Calculated properties

With DFT-PBEsol, we obtain for rhombohedral CdSnO3 (space group No. 155) a lattice constant a of 5.581 Å, a lattice constant c of 14.42 Å, a density of 7.151 g/cm³, a mean distance to the nearest neighbour of 2.115 Å, a shortest distance from O to its first shell of neighbours of 2.071 Å and a longest distance from O to its first shell of neighbours of 2.196 Å. When CdSnO3 (perovskite type, Pnma) is measured, the density is 7.615 g/cm³ (X-ray cell volume).
Calculations on HfVS4 (space group P-3m1) with DFT-PBE (remark: doubtful: it includes the strain energy of another functional's geometry) yield a formation energy of -1.13 eV per atom.
With HSE06@PBE, we obtain for trigonal Mg3Cd3S5Se (space group No. 156) (shear strain of +2.25% between the [1-100] and [11-20] directions) a calculated band gap of 2.49 eV.
With DFT (LDA), we obtain for trigonal HfZrS2Se2 (space group No. 164) a lowest optical phonon at the zone centre (negative if imaginary) of 32.54 cm⁻¹.
Calculations on orthorhombic BaSrTi2O6 (space group No. 38) with DFT-PBEsol (remark: without LO-TO splitting) yield a highest zone-center phonon frequency of 761 cm⁻¹.
Calculations on orthorhombic VCo2NiSi2 (space group No. 26) ((001) biaxial strain, ε = +2.4%) with DFT (LDA) yield a density of states within about 0.4 eV of the Fermi level of 0.990 states/eV per atom, a spin polarisation near the Fermi level of 13.40 % and a largest spin moment on one atom of 1.081 μB.
Calculations on orthorhombic MnTi2O4 (space group No. 44) with DFT (LDA) yield a formation energy of -2.76 eV per atom.
Calculations on a 2D sheet of TaPbSe2S2 with DFT (r2SCAN) yield a density of states within about 0.2 eV of the Fermi level of 0.427 states/eV per atom.
With DFT (LDA), we obtain for 27R-SiC (space group No. 160) a hole mass (harmonic mean over directions) of 0.646 m_e. Experiment gives SiC (4H, P63mc) a hole mass of 1 m_e (density-of-states).
With GW (G₀W₀@PBE), we obtain for columbite-type SnO2 a calculated smallest direct gap of 2.520 eV. Experimentally, SnO2 (Pbcn) has a band gap of 3.74 eV (film, optical transmission).
With r2SCAN+rVV10, we obtain for WMoN2 (space group Pmm2) (+0.75% uniaxial strain along [010]) a volume of 10.2 Å³ per atom.
Calculations on BiMnO3 (space group Pm-3m) with DFT (LDA) yield a net magnetic moment of 0.75 μB per atom. Experimentally, BiMnO3 (perovskite) has a saturation moment per atom of 0.72 μB.
With DFT (r2SCAN), we obtain for monoclinic Ge2FeVO6 (space group No. 15) a net magnetic moment of 0.00 μB per atom.
Calculations on rhombohedral HfTi4N5 (space group No. 166) ((0001) biaxial strain, ε = -2%) with DFT-PBEsol yield a calculated band gap of 0.00 eV.
With DFT-PBE, we obtain for orthorhombic VO2 (space group No. 74) a volume of 16.0 Å³ per atom. Experiment gives VO2 (P21/c) a volume of 9.84 Å³/atom (diffraction).
Calculations on trigonal Pd2In7Sn3 (space group No. 156) with DFT-PBEsol yield a formation energy of -0.14 eV per atom.